Simulation summary

Be in #194 was studied in rev-vdW-DF2 (remark: the same as without the splitting, since it has no polar mode), where its maximum phonon frequency at Γ with the non-analytical term correction equals 694 cm^-1. Within rVV10, brannerite-type MgV₂O₆ is found to have an atomic volume of 11.5 Å³/atom. In the lab, it shows a volume of 11.28 Å³/atom (diffraction). quartz-type GaAsO₄ was studied in r²SCAN+D3, where its atomic volume equals 13.4 Å³/atom. As measured, it has a volume of 13.61 Å³/atom (173 K, diffraction). Within BEEF-vdW, antifluorite Na₂Te is found to have an atomic volume of 33.1 Å³/atom. As measured, it has a volume of 32.42 Å³/atom (diffraction). B2 TiRu was studied in PBE+D3, where its formation energy per atom equals -0.77 eV/atom. Experiment gives it a formation enthalpy of -154 kJ/mol (by calorimetry). Within DFT (r2SCAN), LaB6 in Pm-3m is found to have an elastic stiffness constant C33 of 493 GPa, an elastic stiffness constant C44 of 97.9 GPa and an elastic stiffness constant C66 of 97.9 GPa. Measurements on it find a C44 of 84 GPa (single crystal, 200 K, ultrasonic). ErPt2 in Fd-3m was studied in RPBE, where its unit-cell edge length a equals 7.712 Å. When ErPt2 (Fd-3m) is measured, a = 7.575 Å (diffraction). Within DFT-LDA, CePt2 in Fd-3m is found to have a total magnetic moment per atom of 0.17 μB per atom.